AuAlC2N4 (No. 12) by hybrid DFT (HSE06) => calculated smallest direct gap 3.876 eV
Al2NP (11-20) (No. 156), film thickness 6.9 Å by HSE06+D3(BJ) => calculated smallest direct gap 2.403 eV
β-diantimony tetroxide by DFT (r2SCAN) => calculated smallest direct gap 2.757 eV [lab value: SbO2 (Pna21): band gap = 3.26 eV (powder, UV-vis absorption at room temperature)]
Li3PS4 (I-42m), (100) surface, 13.9 Å film by PBEsol0 => calculated smallest direct gap 3.959 eV
rock-salt sodium bromide (110) (No. 225), film thickness 4.2 Å by HSE06@PBE => calculated smallest direct gap 4.999 eV [lab value: bulk NaBr (rock-salt, Fm-3m): band gap = 7.5 eV (approximate)]
Bi2O2Se (bismuth oxyselenide) (No. 139) by PBE0 => calculated smallest direct gap 2.909 eV
BiSI (bismuth sulfide iodide) (No. 62), (010) face, film thickness 4.2 Å by HSE06@PBE => calculated smallest direct gap 2.624 eV [lab value: bulk BiSI (Pnma): smallest direct gap = 1.63 eV (room-temperature photoluminescence peak)]
ordered TiS1.5Se0.5 (No. 8), isolated sheet, 3 ML by PBE+D3(BJ) => calculated smallest direct gap 0.239 eV
Bi3SbS2Te4 (No. 8), isolated sheet, number of layers: 1 by rVV10 => calculated smallest direct gap 1.183 eV
GeTiO4 (100) (No. 65), film thickness 16.2 Å by DFT (PBE) => calculated smallest direct gap 1.181 eV
CsLiS (No. 194) by HSE06@PBE => calculated smallest direct gap 3.253 eV
orthorhombic SrCuO2 (001), film thickness 8.0 Å by WC => calculated smallest direct gap 0.529 eV [lab value: SrCuO2 (Cmcm): optical gap = 1.42 eV (roughly, for light polarised along the Cu–O chains, at 300 K, by optical absorption and photoreflectance, on a single crystal)]
cubic K2SiF6 (Fm-3m) by GLLB-SC => calculated smallest direct gap 13.59 eV [lab value: optical gap = 9.6 eV (powder, 7.3 K, exciton peak in synchrotron VUV luminescence excitation spectrum)]
Tl4V2O7 (thallium pyrovanadate) (No. 164) by DFT (r2SCAN) => calculated smallest direct gap 2.704 eV
MgZn2Se3 (010) (No. 44), film thickness 6.1 Å by DFT (r2SCAN) => calculated smallest direct gap 2.735 eV
PbSi3C4 (11-20) (No. 156), film thickness 8.1 Å by HSEsol => calculated smallest direct gap 0.799 eV